Simulation summary

At the r2SCAN meta-GGA level, a neutral missing antimony atom (site 2 of 2) in In$_2$PSb in Ima2, orthorhombic (32 atoms per supercell) shows a mean outward NN displacement Δr around the defect of -0.251 Å and a max. displacement of host atoms of 0.977 Å.

At the r2SCAN+D3(BJ) level, a sulfur-for-iodine substitution (site 3 of 6) in MgI$_2$ in P3m1, trigonal (substitution level 1/24) shows a total spin moment m$_s$ of the cell of 1 Bohr magnetons and a largest local magnetic moment (spin contribution) of 0.577 Bohr magnetons.

At the r2SCAN+rVV10 level, a neutral magnesium antisite on the gallium site in AlGa$_3$Mg$_2$O$_8$ in R3m, rhombohedral (28 atoms per supercell) shows a calculated largest spacing between adjacent energy levels near the Fermi level of 3.992 eV and a calculated HOMO-LUMO energy gap ΔE$_{HL}$ of 0.000 eV.

At the MGGAC level, a bromine-for-phosphorus substitution in wurtzite GaP in P6$_3$mc, hexagonal (substitution level 1/18) shows a calculated largest spacing between adjacent energy levels near the Fermi level of 1.873 eV and a calculated HOMO-LUMO energy gap ΔE$_{HL}$ of 0.000 eV. As measured, GaP (P63mc) has a band gap of 2.19 eV (nanostructure, film, 10 K, photoluminescence excitation).